Mn3IrN in Pm-3m, +1% biaxial strain in the (001) plane by LAK (remark: doubtful) -> D(E) averaged from about 0.2 eV below to about 0.2 eV above EF 1.289 states/eV per atom
AlInB2Sb4 in Cm, (001) plane strained biaxially by -2% by DFT (PBEsol) -> D(E) averaged from about 0.2 eV below to about 0.2 eV above EF 0.139 states/eV per atom, elastic strain energy 7.456 meV atom⁻¹, mean in-plane normal stress in the tension-positive convention -2.482 GPa
PbGe3 in C2/m by PET-OMat-S (machine-learned potential) -> bulk modulus B0 45 GPa
Au2Mn in I4/mmm, (001) plane strained biaxially by -3% by DFT (PBEsol) -> average volume per atom 15.9 Å^3/atom
K4CdP2 in R-3m by DFT (PBEsol) (remark: without LO-TO splitting) -> highest phonon wavenumber at q = 0 (without LO–TO splitting) 344 1/cm [lab value: highest zone-centre phonon = 355 cm⁻¹ (powder, far-infrared absorption)]
ordered Pt2Ge0.5Si0.5 in P-6m2 by DFT (PBEsol) (remark: doubtful: it includes the strain energy of another functional's geometry) -> formation energy per atom -0.34 eV atom⁻¹
CdZnO2 in P3m1 by HSEsol -> theoretical E_gap 1.38 eV
Co3Cu in P-6m2 by DFT (PBEsol) -> average volume per atom 10.6 Å^3/atom
VZrCl6 in Fm-3m by r2SCAN meta-GGA (remark: not the ground state) -> magnetic moment 0.38 μ_B/atom
MoAlN2 in P-3m1, at 6 GPa by DFT (PBE) -> D(E) averaged from about 0.2 eV below to about 0.2 eV above EF 0.282 states/eV per atom, average electron speed at the Fermi level 6.458 10⁵ m/s
α-quartz BeF2 in P3121 by GW (G0W0@PBE) -> theoretical E_gap 12.81 eV
HgCdTm4S8 in F-43m by TPSS -> largest local magnetic moment (spin contribution) 1.690 Bohr magnetons
NbZrBaKO6 in F-43m, (001) plane strained biaxially by +0.8% by DFT-LDA -> CBM effective mass 0.46 mₑ
MgLi2Sb2O7 in I4/mmm, at 12 GPa by PET-OMAD-S+D3(BJ) (machine-learned potential) -> average volume per atom 9.8 Å^3/atom
Au3Cu3Sn2 in P-6m2 by r2SCAN meta-GGA -> formation energy per atom 0.05 eV atom⁻¹
Hf3GeO8 in Cmmm, at 12 GPa by DFT (PBEsol) (remark: doubtful) -> hole effective mass (harmonic mean over directions) 0.824 mₑ